Calculated properties

Mn-Fe-Pb compound Mn$_{2}$FePb (space group No. 123)
functional: WC
net magnetic moment: 1.9 μB/atom

HfScB4 (space group P6/mmm), 1 + 1 superlattice
functional: hybrid DFT (HSE06)
remark: doubtful: it includes the strain energy of another functional's geometry
formation energy: -1.0 eV/atom

V$_{2}$W$_{3}$N$_{5}$ (vanadium tungsten nitride) (space group No. 187)
functional: hybrid DFT (HSE06)
density of states within about 0.2 eV of the Fermi level: 0.358 states/eV per atom

RbTlO$_{2}$ (rubidium thallium oxide) (space group No. 160), same cell size and shape as KTlO$_{2}$
functional: DFT-PBEsol
calculated smallest direct gap: 1.243 eV

CaY2SnN (space group P4/mmm)
functional: PET-MAD-S 1.6 (machine-learned potential)
bulk modulus: 77 GPa

C$_{2}$InSbV$_{4}$ (space group No. 187)
functional: r2SCAN+SOC
calculated band gap: 0.0 eV

ordered In$_{0.4}$Ga$_{0.6}$N (space group No. 44)
functional: PET-OMat-S (machine-learned potential)
lowest optical phonon at the zone centre (negative if imaginary): 92.46 cm⁻¹
mean lattice thermal conductivity at 300 K: 51.49 W/(m K)
mean lattice thermal conductivity at 300 K with a single isotope of each element: 55.96 W/(m K)

Al$_{4}$AsBi$_{3}$ (space group No. 25), same cell size and shape as Al$_{4}$AsSb$_{3}$
functional: hybrid DFT (HSE06)
mean distance to the nearest neighbour: 2.560 Å
mean distance from the Bi site to its 4 nearest neighbours: 2.673 Å

Mg$_{2}$HgZn$_{3}$Se$_{6}$ (magnesium mercury zinc selenide) (space group No. 156)
functional: r2SCAN+rVV10
hole mass (harmonic mean over directions): 0.370 m_e

GeIrSi$_{3}$V$_{3}$ (space group No. 146)
functional: hybrid DFT (HSE06)
formation energy: -0.5 eV/atom

NaCa$_{2}$InBr$_{6}$ (sodium calcium indium bromide) (space group No. 146)
functional: DFT-PBEsol
mean electron effective mass: 0.78 m_e

chromium hexafluoride (space group No. 148), at 1 GPa
functional: r2SCAN+rVV10
remark: doubtful
volume: 11 Å³/atom

SnSe2 (space group R-3m)
functional: hybrid DFT (HSE06)
calculated band gap: 1.0 eV
observed: SnSe2 (CdI2 type (C6), P-3m1): band gap = 1.0 eV (indirect)

MnS$_{2}$Sc$_{2}$Se$_{2}$ (space group No. 1)
functional: DFT (LDA)
formation energy: -1.3 eV/atom

CdPb$_{2}$Sn$_{2}$Te$_{5}$ (cadmium lead tin telluride) (space group No. 44)
functional: HSE12
remark: doubtful
calculated band gap: 0.3 eV

D019 Fe3Sn (space group P63/mmc)
functional: SCAN+rVV10
net magnetic moment: 2.0 μB/atom
observed: saturation moment per atom = 1.7 μB (single crystal, 2 K, SQUID magnetometry)

Ga$_{3}$Ge$_{3}$S$_{2}$Sb$_{3}$Se (space group No. 157), under uniaxial strain of -2% in the [11-20] direction
functional: rVV10
lowest optical phonon at the zone centre (negative if imaginary): 50.75 cm⁻¹

vanadium monoxide (space group No. 129)
functional: optB88-vdW
remark: without LO-TO splitting
highest zone-center phonon frequency: 499 cm-1

SbOCl2Br (space group C2/m)
functional: DD-RSH-CAM
calculated smallest direct gap: 3.263 eV

Al2PAs (space group P3m1), at 1 GPa
functional: DFT-PBEsol
lowest optical phonon at the zone centre (negative if imaginary): 80.39 cm⁻¹
mean lattice thermal conductivity at 300 K: 44.35 W/(m K)
lattice thermal conductivity across the c axis at 300 K: 48.70 W/(m K)
lattice thermal conductivity along the c axis at 300 K: 35.65 W/(m K)
mean lattice thermal conductivity at 300 K with a single isotope of each element: 44.35 W/(m K)

BaNi2Ga2 (space group I4/mmm)
functional: DFT (r2SCAN)
resistivity times mean free path, ρλ (along c): 28.96 10⁻¹⁶ Ω m²

In$_{2}$N$_{3}$P$_{2}$Sc$_{3}$ (space group No. 12)
functional: hybrid DFT (HSE06)
calculated band gap: 0.0 eV

CsAgSn$_{2}$O$_{3}$ (cesium silver tin oxide) (space group No. 5)
functional: MACE-MPA-0 (machine-learned potential)
shear modulus (Hill average): 7.77 GPa
Young's modulus (Hill average): 19.85 GPa
Poisson's ratio (Hill average): 0.278
longitudinal speed of sound in a polycrystal: 2.266 km/s
transverse speed of sound in a polycrystal: 1.256 km/s
elastic Debye temperature: 141.8 K

cubic perovskite F$_{3}$MgTl, at 8 GPa
functional: DFT-PBEsol
static dielectric constant: 13

BCl (space group P42/nmc), at 2 GPa
functional: DFT (LDA)
lowest optical phonon at the zone centre (negative if imaginary): -44.32 cm⁻¹

TlZnF$_{3}$ (thallium zinc fluoride) (space group No. 221)
functional: DFT (r2SCAN)
hole mass (harmonic mean over directions): 1.715 m_e

B$_{2}$CCu$_{2}$La (space group No. 139)
functional: PET-MAD-S 1.6 (machine-learned potential)
shear modulus (Hill average): 53.37 GPa
Young's modulus (Hill average): 141.1 GPa
elastic constant C11: 208.1 GPa
elastic constant C12: 85.93 GPa
elastic constant C13: 109.8 GPa
elastic constant C33: 163.7 GPa

Hf$_{2}$AuB$_{2}$ (hafnium gold boride) (space group No. 65)
functional: PET-OMAD-S (machine-learned potential)
formation energy: -0.8 eV/atom

BaRh2In (space group R-3m)
functional: hybrid DFT (HSE06)
volume: 26 Å³/atom

FrMgI$_{3}$ (francium magnesium iodide) (space group No. 194)
functional: hybrid DFT (HSE06)
lattice constant a: 8.415 Å
lattice constant c: 7.093 Å
density: 4.795 g/cm³
mean distance to the nearest neighbour: 3.182 Å
mean distance from Mg to its 6 nearest neighbours: 2.925 Å

Sr-Mg-Bi compound SrMg$_{2}$Bi$_{2}$ (space group No. 139)
functional: DFT (r2SCAN)
volume: 31 Å³/atom

Ca2MgPd2 (space group C2/m)
functional: DFT (r2SCAN)
lattice constant a: 7.311 Å
lattice constant b: 8.889 Å
lattice constant c: 4.312 Å
density: 4.655 g/cm³
mean distance to the nearest neighbour: 2.836 Å
mean distance from Mg to its 4 nearest neighbours: 2.665 Å